RhFeNi2O6 (R3), R3 order with 50% unlike pairs; DFT-PBEsol (remark: doubtful); net moment 0.10 μB per atom
TaNb3As2P2 (C2), +4.5% biaxial strain in the (001) plane; PET-OMat-S (machine-learned potential); energy relative to the unstrained cell 72.69 meV/atom; mean in-plane stress, positive in tension 13.78 GPa
GaS (Fm3̄m), at the lattice parameters of GaSe; DFT-PBEsol; density of states within about 0.2 eV of the Fermi level 0.490 states/eV per atom; mean Fermi velocity 7.675 10⁵ m/s; elastic constant C11 29.09 GPa; elastic constant C12 46.90 GPa; elastic constant C44 26.01 GPa
HfMo₂Se₈ (P3̄m1); HSE06+D3(BJ); theoretical smallest direct gap 0.804 eV; hole mass (harmonic mean over directions) 0.459 m_e
15R-ZnS (R3m), +1.5% uniaxial strain along [0001], other dimensions held; DFT (r2SCAN); mean electron mass 0.19 electron masses [observed: unstrained ZnS (hexagonal (C6v)): electron mass = 0.28 m_e (single crystal)]
Na₂NbO₆Ta (R3); DFT-PBEsol; energy of formation -2.63 eV per atom
CuMoO4 (Cmcm), +2.4% uniaxial strain along [100], other dimensions held; optB88-vdW; largest spin moment on one atom 0.582 μB
NiPt₅Zn₄ (P4/mmm); vdW-DF-cx; density of states within about 0.2 eV of the Fermi level 0.544 states/eV per atom; spin polarisation near the Fermi level -37.99 %; largest spin moment on one atom 0.608 μB
Li2AgAsSeS3 (Cm); DFT-PBEsol; volume 21.2 Å³ per atom
MoPd₄ (I4/m), (001) plane strained biaxially by +3%; DFT-PBEsol; volume 14.8 Å³ per atom
F₄H₂Sr (Fddd); DFT-PBEsol (remark: doubtful: two programs disagree under PBEsol); lowest optical phonon at the zone centre (negative if imaginary) 53.06 cm⁻¹
Ga₅MgPt₄ (Cm), uniaxially strained by +2% along [001], zero transverse strain; HSEsol; theoretical band gap 0.00 eV
BiCa₂K₂Sb (P4mm); hybrid DFT (HSE06); bulk modulus 18 GPa
AlCu₃Mn₂ (P4mm); DFT-PBEsol; density 7.345 g/cm³; mean distance to the nearest neighbour 2.525 Å; lattice constant a 2.742 Å; lattice constant c 9.844 Å; mean distance from the Cu site to its 10 nearest neighbours 2.571 Å
AgCuIn₈Ni₂ (P422); PET-OMat-S (machine-learned potential); shear modulus (Hill average) 9.47 GPa; Young's modulus (Hill average) 27.06 GPa; elastic constant C11 84.82 GPa; elastic constant C12 50.33 GPa; elastic constant C13 52.89 GPa; elastic constant C33 83.85 GPa
Al₅In₂N₈Sc (Cm); DFT (r2SCAN); static permittivity 9.9
FeNbRu₂ (P4/mmm); PBEsol+SOC; density of states within about 0.2 eV of the Fermi level 0.805 states/eV per atom; largest spin moment on one atom 3.025 μB; largest orbital moment on one atom, in size 0.068 μB
CoPd3Sn4 (P-3m1); DFT-PBEsol; lowest optical phonon at the zone centre (negative if imaginary) 77.14 cm⁻¹
Al₂FePd₆ (Fmmm); SevenNet-0 (machine-learned potential) (remark: doubtful: it relaxed to a cell whose proportions differ from the given one's by over 8%); bulk modulus 145 GPa
Pd2Si (P63/mmc), at 20 GPa; DFT (r2SCAN); volume 13.0 Å³ per atom [observed: Pd2Si (P-62m) at ambient pressure: volume = 13.94 Å³/atom (diffraction)]
NbSe2Cl2, sheet, -2% uniaxial strain in its plane, at right angles to a shortest lattice vector; hybrid DFT (HSE06); mean electron mass 1.15 electron masses
F₄K₂Mn (Fmmm), at the lattice parameters of Rb₂MnF₄; mBJ; net moment 0.00 μB per atom
Y3Co3Sn (Cmcm); DFT-PBEsol; density of states within about 0.4 eV of the Fermi level 0.962 states/eV per atom; spin polarisation near the Fermi level -10.27 %; shear modulus (Hill average) 35.07 GPa; Young's modulus (Hill average) 93.78 GPa; Poisson's ratio (Hill average) 0.337; longitudinal speed of sound in a polycrystal 4.526 km/s
GaInTe₃ (R3m); optB88-vdW; density of states within about 0.2 eV of the Fermi level 0.344 states/eV per atom
C₂H₆Zn (P2₁/c); r2SCAN+D3(BJ) (remark: doubtful); hole mass (harmonic mean over directions) 2.307 m_e
AuC₂GeHf₄ (P6̄m2), (0001) plane strained biaxially by -1.5%; PET-OMat-S (machine-learned potential); energy relative to the unstrained cell 6.152 meV/atom; mean in-plane stress, positive in tension -4.118 GPa
Cl₅Na₂SbSc₂ (I4/mmm), at 1 GPa; optB88-vdW; density of states within about 0.2 eV of the Fermi level 0.344 states/eV per atom
Ga₂GeO₆Zn (R3); sX-LDA (remark: doubtful); hole mass (harmonic mean over directions) 1.808 m_e
Fe₃Ir₄Si (I4/mmm); PBEsol+SOC (remark: not the ground state); net moment 1.02 μB per atom
Ca₂CoRuSn₄ (Amm2), (001) plane strained biaxially by +1.5%; MACE-MPA-0 (machine-learned potential); volume 22.3 Å³ per atom
CoNiPt6 (I4/mmm); MACE-MPA-0 (machine-learned potential); lowest optical phonon at the zone centre (negative if imaginary) 75.75 cm⁻¹
CoCuP (F4̄3m); r2SCAN+rVV10 (remark: doubtful: it includes the strain energy of another functional's geometry); energy of formation -0.17 eV per atom